Simulation summary

CsTl5Bi2 (Immm) was studied in r2SCAN meta-GGA, where its theoretical energy band gap equals 0.0 eV.
Within r2SCANh, Pb25Ti7O40 (P1) (no spin) is found to have a theoretical energy band gap of 2.6 eV.
Within HSE06 hybrid DFT, NaSbSe2 (R-3m) is found to have a theoretical energy band gap of 1.2 eV. In experiments on NaSbSe2 (Fm-3m), the band gap is 1.3 eV (298 K, approximate).
cubic perovskite strontium stannate was studied in HSE06 hybrid DFT, where its theoretical energy band gap equals 3.2 eV. In experiments on SrSnO3 (orthorhombic, Pnma), the optical gap is 3.88 eV (powder, UV-Vis reflectance).
Within HSE06 hybrid DFT, KBaNbS4 (Pnma) is found to have a theoretical energy band gap of 3.0 eV.
calcite-type strontium carbonate was studied in HSE06 hybrid DFT, where its theoretical energy band gap equals 6.5 eV.
Within HSE06 hybrid DFT, SrCd3O4 (C2/m) is found to have a theoretical energy band gap of 1.8 eV.
Ti3Cu4Al2 (Cmcm) was studied in r2SCAN meta-GGA, where its theoretical energy band gap equals 0.0 eV.
Within r2SCAN+U, Fe11Ti5O24 (P1) is found to have a theoretical energy band gap of 1.0 eV.
V5Si4 (P41212) was studied in r2SCAN meta-GGA, where its theoretical energy band gap equals 0.0 eV.
TaNbO2N2 (C2/m) was studied in HSE06 hybrid DFT, where its theoretical energy band gap equals 3.1 eV.
BeSiSb2 (I-42d) was studied in HSE06 hybrid DFT, where its theoretical energy band gap equals 0.9 eV.
Tl16Hg7TaTe16 (P1) was studied in r2SCAN+rVV10, where its theoretical energy band gap equals 0.3 eV.
BeGeN2 (C222) was studied in an optimally tuned hybrid with spin-orbit coupling, where its theoretical energy band gap equals 5.0 eV. In experiments on BeGeN2 (Pmc21), the band gap is 4.9 eV (powder, diffuse reflectance).
Sc4TaN5 (Immm) was studied in r2SCAN+rVV10, where its theoretical energy band gap equals 0.0 eV.
Within DD-r2SCANH with spin-orbit coupling, α-GeSe (Pnma) is found to have a theoretical energy band gap of 1.4 eV. In the lab, it shows a band gap of 1.0 eV (single crystal, optical absorption).